crystal; space group; system; functional; remark; result; observed
W2SnS3Se3; Cm; -0.8% biaxial strain in the (001) plane; PET-OMat-S+D3(BJ) (machine-learned potential); -; average volume per atom 20.4 Å³ per atom; -
InGaZnO4 (IGZO); R3m; -4.5% uniaxial strain along [11-20]; optB88-vdW; -; "energy difference ΔE with respect to the unstrained lattice 12.44 meV per atom; longitudinal stress in uniaxial tension (+) or compression (−) -7.373 GPa"; -
MgPbSn4Se6; P2/m; -; SevenNet-l3i5 (machine-learned potential); -; average volume per atom 27.2 Å³ per atom; -
AgGa2AsSe2; I-4m2; -; GW (G0W0 from HSE06); -; calculated min. direct gap 1.154 eV; -
intermetallic Ti2WAl3; R-3m; -; r2SCAN+SOC; -; average volume per atom 16.2 Å³ per atom; -
Ge2S2SeTe; P3m1; -; vdW-DF3-opt2; -; average DOS within approximately ±0.2 eV of the Fermi level 0.405 states/eV per atom; -
cesium cadmium mercury antimonide Cs2CdHgSb2; P-6m2; on the lattice of Rb2CdHgSb2; HSE03; -; calculated Eg 0.00 eV; -
Sc2PdAu3; P4mm; -; MACE-MPA-0 (machine-learned potential); -; formation energy per atom -0.84 eV/atom; -
Sc2S2Se; Immm; -; rev-vdW-DF2; -; formation energy per atom -2.04 eV/atom; -
intermetallic Sr2Sn; Fm-3m; at 4 GPa; r²SCAN; -; average volume per atom 38.1 Å³ per atom; Sr2Sn (Pnma) at ambient pressure: volume 37.95 Å³/atom (diffraction)
scandium rhodium nickel boride ScRh2NiB; P4/mmm; -; MS2; -; average DOS within approximately ±0.2 eV of the Fermi level 0.067 states/eV per atom; -
barium strontium magnesium arsenide Ba2SrMg2As4; C2/m; -; r2SCAN+rVV10; -; average volume per atom 28.2 Å³ per atom; -
zirconium titanium platinum silicide ZrTiPt2Si2; P-4m2; -4.5% biaxial strain in the (001) plane; r²SCAN; -; calculated min. direct gap 1.083 eV; -
intermetallic ScZrCoZn; P4mm; +4.5% shear strain between [001] and [100]; LDA; -; magnetic moment per atom 0.00 Bohr magnetons per atom; -
cadmium aluminum bismuth sulfide CdAlBiS; R3m; -; LDA; -; "G_VRH 20.67 GPa; isotropic Young's modulus in the Voigt–Reuss–Hill (VRH) scheme 54.87 GPa; elastic stiffness c11 85.73 GPa; elastic stiffness c12 39.48 GPa; elastic stiffness c13 32.46 GPa; elastic stiffness c33 95.85 GPa"; -
intermetallic NbRu2Ga; Fm-3m; on the lattice of VRu2Ga; r2SCAN+SOC; -; average DOS within approximately ±0.2 eV of the Fermi level 0.053 states/eV per atom; -
La2AsO2; I4/mmm; -; WC; without LO-TO splitting; highest-frequency Γ mode without LO–TO splitting 468 cm-1; -
CrSe2 (chromium diselenide); Pa-3; on the lattice of CrS2; r2SCAN+rVV10; -; magnetic moment per atom 0.70 Bohr magnetons per atom; -
intermetallic LaNb2Ru3; P4/mmm; -; PBEsol; -; formation energy per atom -0.20 eV/atom; -
molybdenum bismuth arsenide MoBiAs; C2/m; -; HSE06; -; average DOS within approximately ±0.2 eV of the Fermi level 0.528 states/eV per atom; -
NbHfCN; I-4m2; -; HSE06; -; average DOS within approximately ±0.2 eV of the Fermi level 0.221 states/eV per atom; -
Ga2Al3O8; C2/m; +2% biaxial strain in the (010) plane, other dimensions held; SevenNet-0 (machine-learned potential); without LO-TO splitting; highest-frequency Γ mode without LO–TO splitting 678 cm-1; -
A-lanthana; -; -1.5% uniaxial strain along [11-20]; PBEsol; -; "lowest zone-center optical phonon frequency (negative if imaginary) 103.0 cm-1; mean electronic dielectric constant ε∞ 4.882; long-wavelength refractive index n∞ averaged over polarisation directions 2.210"; unstrained La2O3 (P-3m1): electronic permittivity 4 (refractive index squared), refractive index 2.03 (at 589 nm, only one index listed)
Zn2Ge2PAs3; C2; -; optB88-vdW; doubtful: the gap is so narrow that the bands may be crossed or inverted; calculated Eg 0.10 eV; -